Calculated properties

We ran LDA on Al<sub>3</sub>B<sub>5</sub>N<sub>8</sub> (P3m1) and found that its mean density of states in a window of roughly ±0.4 eV centred on E<sub>F</sub> is 0.164 states/eV per atom.

We ran PBE+U on Sr<sub>2</sub>Cr<sub>2</sub>Ti<sub>4</sub>O<sub>13</sub> (C2/m) and found that its ΔH<sub>f</sub> is -3.25 eV/atom.

When TaVC<sub>2</sub> (P-6m2) (-1% [0001] uniaxial strain) is calculated with LDA (remark: doubtful), the average Fermi velocity is 4.370 10⁵ m/s.

When praseodymium(III) oxide (Pr<sub>2</sub>O<sub>3</sub>) (P-3m1) (+3% [1-100] uniaxial strain) is calculated with PBEsol, the average transverse strain is -1.111 %.

When Pd<sub>4</sub>Au<sub>3</sub>Ag<sub>2</sub>Sn<sub>3</sub> (P-3m1) is calculated with LDA (remark: doubtful: it includes the strain energy of another functional's geometry), the ΔH<sub>f</sub> is -0.25 eV/atom.

When zincblende cadmium selenide is calculated with r2SCAN, the Poisson's ratio (Hill) is 0.368, the polycrystalline longitudinal sound velocity is 3.622 km/s, the polycrystalline shear wave velocity is 1.657 km/s and the Debye temperature from elastic constants is 181.1 K. As measured, CdSe (P63mc) has a Poisson's ratio of 0.37, a longitudinal speed of sound of 3.68 km/s (polycrystal, 295 K, ultrasonic pulse-echo), a transverse speed of sound of 1.54 km/s (single crystal, 300 K, piezoelectrically active shear mode) and a Debye temperature of 180 K.

When LiCdH<sub>2</sub> (P4/mmm) (pressure: 10 GPa) is calculated with vdW-DF-cx, the mean density of states in a window of roughly ±0.2 eV centred on E<sub>F</sub> is 0.152 states/eV per atom and the average Fermi velocity is 9.857 10⁵ m/s.

We ran r2SCAN on PbAl<sub>2</sub>HfO<sub>6</sub> (R32) and found that its D<sub>calc</sub> is 8.527 g/cm3, its mean NN distance is 1.970 angstrom, its a-axis length is 5.290 angstrom, its unit-cell edge length c is 12.91 angstrom and its mean distance between the lead site and the 12 closest atoms is 2.675 angstrom.

When B2 W<sub>0.5</sub>Mo<sub>0.5</sub> is calculated with PBE, the volume per atom is 16.0 Å3/atom.

We ran RPBE on ordered AlTa<sub>0.5</sub>Nb<sub>0.5</sub>S<sub>4</sub> (C2) (-3% isotropic strain within the (001) plane) and found that its computed minimum direct energy gap is 1.467 eV.

When HfSiC<sub>2</sub> (R3m) (-1.5% isotropic strain within the (0001) plane) is calculated with SevenNet-l3i5+D3(BJ) (machine-learned potential), the strain energy is 6.566 meV atom⁻¹ and the mean in-plane normal stress in the tension-positive convention is -5.505 GPa.

We ran HSE06@PBE on monoclinic indium germanate (+0.8% [100] uniaxial strain) and found that its computed band gap E<sub>g</sub> is 3.48 eV. In experiments on unstrained In2Ge2O7 (C2/m), the band gap is 4.43 eV.